Simulation summary

According to DFT-HSE06, C$_{14}$H$_{13}$CuN$_{3}$OS (P$\bar{1}$, #2) has a largest absolute integrated magnetization in any Cu atomic sphere of 0.70 μ_B.
At the DFT-HSE06 level, AgTeO$_{4}$ (P2/m, #10) shows a largest absolute integrated magnetization in any Ag atomic sphere of 0.54 μ_B.
At the DFT-HSE06 level, Os$_{2}$NaRbO$_{8}$ (C2/m, #12) shows a largest absolute integrated magnetization in any Os atomic sphere of 0.33 μ_B and a largest absolute integrated magnetization in any O atomic sphere of 0.11 μ_B.
According to DFT-HSE06, MnSrF$_{6}$ (R$\bar{3}$, #148) has a largest absolute integrated magnetization in any Mn atomic sphere of 2.53 μ_B.
According to DFT-HSE06, TlFeC$_{2}$O$_{6}$ (R$\bar{3}$, #148) has a largest absolute integrated magnetization in any Fe atomic sphere of 4.10 μ_B.
According to DFT-HSE06, RhNa$_{2}$KF$_{8}$ (P2/m, #10) has a largest absolute integrated magnetization in any Rh atomic sphere of 0.68 μ_B and a largest absolute integrated magnetization in any F atomic sphere of 0.45 μ_B.
According to DFT-HSE06, Mn$_{3}$AgO$_{8}$ (C2/m, #12) has a largest absolute integrated magnetization in any Mn atomic sphere of 2.80 μ_B and a largest absolute integrated magnetization in any Ag atomic sphere of 0.44 μ_B.
At the DFT-HSE06 level, Ba2LaZnSe5 (Cmc21) shows a largest absolute integrated magnetization in any Se atomic sphere of 0.32 μ_B.
At the DFT-HSE06 level, IrMgBa$_{3}$O$_{6}$ (R$\bar{3}$c, #167) shows a largest absolute integrated magnetization in any Ir atomic sphere of 0.51 μ_B.
At the DFT-HSE06 level, TiHgI$_{3}$ (P$\bar{6}$c2, #188) shows a largest absolute integrated magnetization in any Ti atomic sphere of 0.87 μ_B.
According to DFT-HSE06, CrLi$_{5}$Cl$_{8}$ (Cmmm, #65) has a largest absolute integrated magnetization in any Cr atomic sphere of 2.78 μ_B.
At the DFT-HSE06 level, HgKCsF$_{6}$ (P3m1, #156) shows a largest absolute integrated magnetization in any Hg atomic sphere of 0.59 μ_B and a largest absolute integrated magnetization in any F atomic sphere of 0.25 μ_B.
At the DFT-HSE06 level, Cs2TeF7 (C2/c) shows a largest absolute integrated magnetization in any Te atomic sphere of 0.15 μ_B and a largest absolute integrated magnetization in any F atomic sphere of 0.14 μ_B.
According to DFT-HSE06, CuMnTaO6 (P42nm) has a largest absolute integrated magnetization in any Mn atomic sphere of 2.60 μ_B, a largest absolute integrated magnetization in any Cu atomic sphere of 1.12 μ_B and a largest absolute integrated magnetization in any O atomic sphere of 0.15 μ_B.
At the DFT-HSE06 level, Ti$_{3}$LiSe$_{6}$ (P$\bar{3}$m1, #164) shows a largest absolute integrated magnetization in any Ti atomic sphere of 0.43 μ_B.
At the DFT-HSE06 level, Pt$_{2}$CoO$_{6}$ (P$\bar{3}$1m, #162) shows a largest absolute integrated magnetization in any Co atomic sphere of 2.80 μ_B, a largest absolute integrated magnetization in any O atomic sphere of 0.27 μ_B and a largest absolute integrated magnetization in any Pt atomic sphere of 0.18 μ_B.
At the DFT-HSE06 level, KFeP2O7 (P21/c) shows a largest absolute integrated magnetization in any Fe atomic sphere of 4.09 μ_B.
At the DFT-HSE06 level, ZrIBr2 (Ama2) shows a largest absolute integrated magnetization in any Zr atomic sphere of 0.24 μ_B.
At the DFT-HSE06 level, UTlCs$_{2}$Cl$_{8}$ (P2/m, #10) shows a largest absolute integrated magnetization in any U atomic sphere of 1.07 μ_B.
According to DFT-HSE06, VAuTlCl$_{6}$ (P1, #1) has a largest absolute integrated magnetization in any V atomic sphere of 0.97 μ_B.
According to DFT-HSE06, CsKV2Cl8 (R-3) has a largest absolute integrated magnetization in any V atomic sphere of 1.66 μ_B.
At the DFT-HSE06 level, alpha-CoV2O6 (C2/m) shows a largest absolute integrated magnetization in any Co atomic sphere of 2.59 μ_B. Experimentally, it has an ordered moment of 4.77 μB (for Co, 4 K, neutron powder diffraction).
At the DFT-HSE06 level, SrAgSe$_{2}$O$_{6}$ (C2/c, #15) shows a largest absolute integrated magnetization in any Ag atomic sphere of 0.49 μ_B and a largest absolute integrated magnetization in any O atomic sphere of 0.11 μ_B.
At the DFT-HSE06 level, V$_{3}$Ga$_{2}$MgO$_{8}$ (C2/m, #12) shows a largest absolute integrated magnetization in any V atomic sphere of 1.84 μ_B.
According to DFT-HSE06, CaV3O8 (C2/m) has a largest absolute integrated magnetization in any V atomic sphere of 0.78 μ_B.
At the DFT-HSE06 level, MgV3I8 (C2/m) shows a largest absolute integrated magnetization in any V atomic sphere of 2.70 μ_B.
At the DFT-HSE06 level, PaGeMoO6 (P-31c) shows a largest absolute integrated magnetization in any Mo atomic sphere of 1.79 μ_B.
At the DFT-HSE06 level, Sr$_{2}$VO$_{9}$As$_{2}$ (Cc, #9) shows a largest absolute integrated magnetization in any V atomic sphere of 0.73 μ_B.
According to DFT-HSE06, NiP$_{3}$O$_{9}$ (P$\bar{1}$, #2) has a largest absolute integrated magnetization in any Ni atomic sphere of 1.79 μ_B and a largest absolute integrated magnetization in any O atomic sphere of 0.46 μ_B.
At the DFT-HSE06 level, HfV2O6 (C2/m) shows a largest absolute integrated magnetization in any V atomic sphere of 0.73 μ_B.
At the DFT-HSE06 level, TiAl$_{2}$Sr$_{3}$O$_{9}$ (P$\bar{3}$m1, #164) shows a largest absolute integrated magnetization in any O atomic sphere of 0.34 μ_B.
According to DFT-HSE06, FePtO4 (Cmmm) has a largest absolute integrated magnetization in any Fe atomic sphere of 3.90 μ_B, a largest absolute integrated magnetization in any Pt atomic sphere of 0.20 μ_B and a largest absolute integrated magnetization in any O atomic sphere of 0.18 μ_B.